crystal, space group, case, method, V/N [Å3/atom], experimental value
Cu3SnS8, R-3, -, r2SCAN+rVV10, 17.3, -
Y2CoSnO6, Pmc2_1, -, r2SCAN+U+rVV10, 13.2, -
VMoC, P2_1/c, -, r2SCAN, 11.6, -
Ge5OSe4, P2_1/c, -, r2SCAN+rVV10, 22.4, -
Mg3O2Se, P6_3/mcm, -, r2SCAN+rVV10, 17.6, -
Sr2Si (distrontium silicide), C2/m, nonmagnetic calculation, r2SCAN, 36.5, Sr2Si (Pnma): volume 33.35 Å³/atom (diffraction)
Mn2AlGe, P4/mmm, -, r2SCAN, 14.5, -
TbInSiO5, C2/c, -, r2SCAN, 12.3, -
Pd3Ge2O5, Pmn2_1, -, r2SCAN, 11.1, -
TiMoO4F2, Pm, -, r2SCAN+rVV10, 12.0, -
CuFeRh2O5, Cmc2_1, -, r2SCAN+U+rVV10, 10.3, -
Ba2Sb, P2_1/c, -, r2SCAN+rVV10, 48.2, -
Zn3SnO, Pm-3m, -, r2SCAN+rVV10, 15.4, -
CdAuS2, Cmmm, -, r2SCAN, 20.1, -
V3W5Cu2, Pbcm, -, r2SCAN, 14.2, -
La3MoAs5, P6_3/mcm, -, r2SCAN+rVV10, 22.9, -